DFT results

| Formula | Space group | System | Method | Remark | Result | observed |
|---|---|---|---|---|---|---|
| Zn2SrSb2 | P-3m1, trigonal | at 4 GPa | DFT-PBE | doubtful | DOS within ~0.2 eV of EF 0.038 states/eV per atom | - |
| NiMgKO6I | P312, trigonal | - | LDA+U | - | largest local magnetic moment (spin contribution) 1.749 μ_B | - |
| KC | I4_1/acd, tetragonal | - | DFT-PBEsol | - | cell volume per atom 25.7 A^3/atom | volume = 26.00 Å³/atom (diffraction) |
| InScN2 | I4_1/amd, tetragonal | - | PET-OMAD-S (machine-learned potential) | - | cell volume per atom 11.9 A^3/atom | - |
| Al2Se2ClBr | Pmm2, orthorhombic | +2.4% biaxial strain in the (001) plane | PBEsol+D3(BJ) | - | cell volume per atom 22.1 A^3/atom | - |
| CrFeB8 | P2/m | -2.4% biaxial strain in the (001) plane | DFT (LDA) | - | calculated bandgap energy 0.00 eV | - |
| Co6NbMo | P-6m2, hexagonal | - | WC | - | DOS within ~0.2 eV of EF 0.950 states/eV per atom | - |
| Sn2Cu5Ag | Pm, monoclinic | +2.4% uniaxial strain along [001] | SevenNet-0 (machine-learned potential) | - | strain energy per atom 1.298 meV/atom; σ (uniaxial, tension positive) 1.101 GPa | - |
| CrMoO5S | Pm, monoclinic | -0.5% biaxial strain in the (001) plane | PBE+D3(BJ) | - | cell volume per atom 17.0 A^3/atom | - |
| Al3SbAs2 | P3m1, trigonal | on the lattice of Ga3SbAs2 | mBJ | - | calculated bandgap energy 1.26 eV | - |
| SnSiTe | P4/nmm, tetragonal | - | rev-vdW-DF2 | - | DOS within ~0.2 eV of EF 0.452 states/eV per atom | - |
| MnCdCaO4 | I4mm, tetragonal | - | DFT-PBEsol | - | net magnetization 0.00 μ_B/atom | - |